First-principles data

MgZn2O3 (space group P2_1/m, No. 11) / evGW0@r²SCAN / theoretical largest eigenvalue gap in the neighborhood of the Fermi level 4.290 eV / theoretical HOMO-LUMO gap 4.290 eV; vs lab value: MgZn2O3 (alloy, P63mc): band gap 3.99 eV (film, optical transmission)
Pt2SSe3, two-dimensional crystal / MVS / theoretical largest eigenvalue gap in the neighborhood of the Fermi level 1.940 eV / theoretical HOMO-LUMO gap 1.940 eV
Sc4InAl2N7 (space group Cm, No. 8), neutral point defect Vac_N (site 3 of 7), supercell size: 42 atoms / HSE / theoretical largest eigenvalue gap in the neighborhood of the Fermi level 0.979 eV / theoretical HOMO-LUMO gap 0.000 eV
hexagonal lanthanum bromide / HSE / theoretical largest eigenvalue gap in the neighborhood of the Fermi level 4.673 eV / theoretical HOMO-LUMO gap 4.673 eV; vs lab value: band gap 5.9 eV
wurtzite zinc oxide (space group P6_3mc, No. 186), point defect Te_Zn, 5.56% Te-doped / GGA-PBEsol / theoretical largest eigenvalue gap in the neighborhood of the Fermi level 1.068 eV / theoretical HOMO-LUMO gap 0.000 eV; vs lab value: undoped ZnO (P63mc): band gap 3.2 eV (300 K)
tetragonal scheelite bismuth vanadate (space group I4_1/a, No. 88) / HSE / theoretical largest eigenvalue gap in the neighborhood of the Fermi level 3.413 eV / theoretical HOMO-LUMO gap 3.413 eV
LiAgAl2Se4 (space group I-4) / AM05 / theoretical largest eigenvalue gap in the neighborhood of the Fermi level 2.043 eV / theoretical HOMO-LUMO gap 2.043 eV
CsLaPbF6 (space group P3, No. 143), neutral point defect Vac_F (4-fold site), supercell size: 27 atoms / HSE / theoretical largest eigenvalue gap in the neighborhood of the Fermi level 3.962 eV / theoretical HOMO-LUMO gap 1.359 eV / total spin moment per cell 1 μB / largest local spin magnetic moment μ_spin 0.115 μB
MgCd3Sn2O8 (space group Imm2, No. 44) / GGA-PBEsol / theoretical largest eigenvalue gap in the neighborhood of the Fermi level 0.676 eV / theoretical HOMO-LUMO gap 0.676 eV
Cd2SeTe (space group Pmm2, No. 25), neutral point defect Vac_Cd (site 1 of 6), supercell size: 24 atoms / rVV10 / theoretical largest eigenvalue gap in the neighborhood of the Fermi level 0.454 eV / theoretical HOMO-LUMO gap 0.000 eV
CsLi2H6N3 (space group Cmcm, No. 63), point defect P_N (5-fold site), 1 in every 12 substituted / LAK / theoretical largest eigenvalue gap in the neighborhood of the Fermi level 2.832 eV / theoretical HOMO-LUMO gap 2.832 eV
InAl5As6 (space group P-4m2, No. 115), point defect C_As (site 2 of 3), 1 in every 12 substituted / HSE (remark: doubtful: the moment doesn't fit the electron count, so bands are partly filled on this k-mesh) / theoretical largest eigenvalue gap in the neighborhood of the Fermi level 1.452 eV / theoretical HOMO-LUMO gap 0.000 eV / total spin moment per cell 0.750 μB / largest local spin magnetic moment μ_spin 0.181 μB
ZnAl4O7 (space group C2/c, No. 15), neutral point defect H_i, supercell size: 48 atoms / HSE / theoretical largest eigenvalue gap in the neighborhood of the Fermi level 5.540 eV / theoretical HOMO-LUMO gap 0.000 eV
2H-molybdenum ditelluride / DD-r²SCANH / theoretical largest eigenvalue gap in the neighborhood of the Fermi level 1.144 eV / theoretical HOMO-LUMO gap 1.144 eV; vs lab value: band gap 1.0 eV (2H)
rutile tin dioxide, point defect As_O, 12.5% As-doped / GGA-PBEsol / theoretical largest eigenvalue gap in the neighborhood of the Fermi level 0.365 eV / theoretical HOMO-LUMO gap 0.000 eV; vs lab value: undoped SnO2 (P42/mnm): band gap 3.5 eV (approximate)
MgZn5SSe5 (space group Cm) / MS-PBEl / theoretical largest eigenvalue gap in the neighborhood of the Fermi level 1.942 eV / theoretical HOMO-LUMO gap 1.942 eV
Cd3HgTe4 (space group Amm2, No. 38), point defect Ag_Hg, 1 in every 4 substituted / HSE / theoretical largest eigenvalue gap in the neighborhood of the Fermi level 1.041 eV / theoretical HOMO-LUMO gap 0.000 eV; vs lab value: Cd0.75Hg0.25Te (alloy, F-43m): optical gap 1.03 eV (film, electrodeposited, annealed at 300 C, optical absorption)
CsAgC2 (space group P4_2/mmc, No. 131), neutral point defect H_i, supercell size: 32 atoms / HSE / theoretical largest eigenvalue gap in the neighborhood of the Fermi level 2.318 eV / theoretical HOMO-LUMO gap 1.178 eV / total spin moment per cell 1 μB / largest local spin magnetic moment μ_spin 0.224 μB
InGaZnO4 (space group R3m), Mg substituting for Ga, 1 in 4 / GGA-PBEsol (remark: doubtful: the moment doesn't fit the electron count, so bands are partly filled on this k-mesh) / theoretical largest eigenvalue gap in the neighborhood of the Fermi level 1.481 eV / theoretical HOMO-LUMO gap 0.000 eV; vs lab value: undoped InGaZnO4 (R-3m): band gap 3.5 eV (single crystal)
GaAlSb2 (space group I-42d, No. 122), point defect Ti_Al, 1 in every 10 substituted / GAM (remark: doubtful) / theoretical largest eigenvalue gap in the neighborhood of the Fermi level 0.397 eV
ScInW2O8 (space group P-3m1), Mo substituting for W, 25% Mo / r²SCAN / theoretical largest eigenvalue gap in the neighborhood of the Fermi level 3.212 eV / theoretical HOMO-LUMO gap 3.212 eV
BaHgSnS4 (space group Ama2) / DD-r²SCANH / theoretical largest eigenvalue gap in the neighborhood of the Fermi level 3.493 eV / theoretical HOMO-LUMO gap 3.493 eV; vs lab value: band gap 2.77 eV (powder)
Zr2TiGeO8 (space group Cmm2, No. 35), point defect P_O (site 1 of 4), 1 in every 16 substituted / r²SCANh / theoretical largest eigenvalue gap in the neighborhood of the Fermi level 1.940 eV / theoretical HOMO-LUMO gap 1.940 eV / total spin moment per cell 1 μB / largest local spin magnetic moment μ_spin 0.409 μB
Cs2AuSb (space group Cmcm, No. 63), neutral point defect Vac_Sb, supercell size: 32 atoms / HSE / theoretical largest eigenvalue gap in the neighborhood of the Fermi level 0.871 eV / total spin moment per cell 1 μB / largest local spin magnetic moment μ_spin 0.028 μB